C4H6O3N2 (P212121): theory against experiment

### Volume
| source | value | notes |
|---|---|---|
| r²SCAN+rVV10 | 8.8 Å³/atom | calculated |
| r²SCAN+D4 | 9.02 Å³/atom | calculated |
| expt. | 9.56 Å³/atom | 293 K, diffraction |